DFT results

Zr4SiC2Sb (space group P-6m2) by MACE-MPA-0 (machine-learned potential) -> lowest ω_opt(Γ) (< 0 if imaginary) 77.12 1/cm
zinc-blende BP (space group F-43m), -2.4% uniaxial strain along [001] by DFT (r2SCAN) -> lowest ω_opt(Γ) (< 0 if imaginary) 831.1 1/cm, average lattice thermal conductivity at 300 K 508.5 W/m·K, lattice contribution to the thermal conductivity normal to the c axis at 300 K 511.0 W/m·K, lattice thermal conductivity parallel to c (300 K) 503.6 W/m·K, direction-averaged lattice contribution to the thermal conductivity at 300 K with every element isotopically pure 568.0 W/m·K [lab value: unstrained BP (F-43m): thermal conductivity 350 W/(m K) (300 K); unstrained BP (zincblende, F-43m): thermal conductivity 4.6 W/(cm K), or 460 W/(m K)]
V2ZrN (space group Cmmm) by DFT (r2SCAN) -> lowest ω_opt(Γ) (< 0 if imaginary) 154.1 1/cm
ZrTaSi (space group I4/mmm), applied [001]–[100] shear of +3% by hybrid DFT (HSE06) -> lowest ω_opt(Γ) (< 0 if imaginary) 135.7 1/cm
Pt5GaP (space group P4/mmm), -1.5% uniaxial strain along [110] by DFT (r2SCAN) -> lowest ω_opt(Γ) (< 0 if imaginary) 58.10 1/cm
Na2YBiO4 (space group P2/m) by rev-vdW-DF2 -> lowest ω_opt(Γ) (< 0 if imaginary) 73.11 1/cm
KSrSb (space group P4/nmm) by PET-OMat-S (machine-learned potential) -> lowest ω_opt(Γ) (< 0 if imaginary) 25.93 1/cm
SrMg2TeO6 (space group R-3), pressure: 10 GPa by DFT-PBEsol -> lowest ω_opt(Γ) (< 0 if imaginary) 102.7 1/cm, ⟨ε∞⟩ 3.437, orientationally averaged refractive index in the long-wavelength limit 1.854, linear birefringence (e-ray index minus o-ray index) 0.046
HgSb2Te2Cl2 (space group C2/m) by DFT-PBEsol -> lowest ω_opt(Γ) (< 0 if imaginary) 20.78 1/cm
Li3VO4 (space group I-42m) by GAM -> lowest ω_opt(Γ) (< 0 if imaginary) 237.7 1/cm, ⟨ε∞⟩ 3.122, orientationally averaged refractive index in the long-wavelength limit 1.767, linear birefringence (e-ray index minus o-ray index) -0.001
Sn5SSe3Te (space group R3m) by DFT (r2SCAN) -> lowest ω_opt(Γ) (< 0 if imaginary) 30.30 1/cm
ordered In0.5Ga0.5S (space group R3m), uniaxially strained by +1% along [0001] by r2SCAN+D3(BJ) -> lowest ω_opt(Γ) (< 0 if imaginary) 19.66 1/cm
rhombohedral Sb (space group R-3m), (11-20) in-plane biaxial strain of +1% by vdW-DF3-opt2 -> lowest ω_opt(Γ) (< 0 if imaginary) 101.6 1/cm
Mg2ZrO4 (space group Imma) by MACE-MPA-0 (machine-learned potential) -> lowest ω_opt(Γ) (< 0 if imaginary) 73.26 1/cm
MnFePtGa (space group F-43m), lattice fixed to that of MnFeNiGa by hybrid DFT (HSE06) (remark: doubtful) -> lowest ω_opt(Γ) (< 0 if imaginary) -209.6 1/cm
ordered Cd0.5Hg0.5Se (space group Cm), (001) in-plane biaxial strain of -0.75% by Stillinger-Weber (force field) -> lowest ω_opt(Γ) (< 0 if imaginary) 53.12 1/cm